We ran CAM-B3LYP on w-AlN (at the r2SCAN geometry) and found that its theoretical band gap is 8.97 eV. When AlN (P63mc) is measured, the band gap is 6.2 eV (2H, direct).

When monoclinic FeTe2O5Br [P21/c, monoclinic] is calculated with r2SCAN+rVV10, the theoretical band gap is 1.71 eV.

When orthorhombic RuGa2 [Fddd, orthorhombic] is calculated with OFR2, the theoretical band gap is 0.24 eV. As measured, it has a band gap of 0.36 eV (polycrystal, 95% dense, Arrhenius fit of resistivity above 500 K).

When chalcopyrite CuAlTe2 is calculated with r2SCAN-L, the theoretical band gap is 1.49 eV. In the lab, CuAlTe2 (I-42d) shows a band gap of 2.06 eV.

When trigonal FeI2 [P-3m1, trigonal] is calculated with r2SCAN+U+rVV10, corrected for spin-orbit coupling, the theoretical band gap is 2.15 eV.

We ran DFT-HSE06 on orthorhombic Ag2WO4 [Pnn2, orthorhombic] (at the r2SCAN geometry) and found that its theoretical band gap is 2.91 eV. Experimentally, it has an optical gap of 3.22 eV (at an unstated temperature, on a commercial sample).

When monoclinic BaGa4Se7 [Pc, monoclinic] (structure relaxed with r2SCAN+rVV10) is calculated with LC-ωPBE, the theoretical band gap is 7.18 eV. As measured, it has a band gap of 2.91 eV (80 K).

We ran DFT-HSE06 on half-Heusler YPtSb (at the r2SCAN geometry) and found that its theoretical band gap is 0.78 eV. In the lab, YPtSb (F-43m) shows a band gap of 0.16 eV (high-temperature resistivity).

When tetragonal KO2 [I4/mmm] is calculated with LAK, the theoretical band gap is 0.00 eV.

We ran LAK on PrAlO3 [R-3c] (remark: 4f levels left out) and found that its theoretical band gap is 4.60 eV.

We ran r2SCAN0 on cubic SiB6 and found that its theoretical band gap is 1.16 eV. Measurements on SiB6 (Pnnm) find a band gap of 0.5 eV (approximate).

We ran r2SCAN0 on orthorhombic BiPS4 [Ibca, orthorhombic] and found that its theoretical band gap is 3.38 eV.